Computed values

At the r2SCAN+rVV10 level, monoclinic Cs4BiBr3 (space group C2/m, monoclinic) shows a static relative permittivity of 7.8.

At the r2SCAN+rVV10 level, Be3O2F2 (space group Cmc21) shows a static relative permittivity of 5.0.

At the DFT (r2SCAN) level, rhombohedral Ra2LaBiO6 (space group R-3, rhombohedral) shows a static relative permittivity of 26.3.

According to r2SCAN+rVV10, AlSbO3 (space group R-3) has a static relative permittivity of 7.1.

According to DFT (r2SCAN), BeCO3 (space group I-4) has a static relative permittivity of 3.8. Measurements on BeCO3 (phase not stated) find a static permittivity of 9.7 (291 K, at 0.2 MHz).

At the r2SCAN+rVV10 level, orthorhombic RbK2AuSi4 (space group Pmmn, orthorhombic) shows a static relative permittivity of 12.0.

At the DFT (r2SCAN) level, hafnon (HfSiO4) shows a static relative permittivity of 11.5. When HfSiO4 (I41/amd) is measured, the static permittivity is 9.71 (powder, LCR meter at 1 MHz).

At the r2SCAN+rVV10 level, cubic SrPb3S4 (space group Pm-3m, cubic) shows a static relative permittivity of 156.2.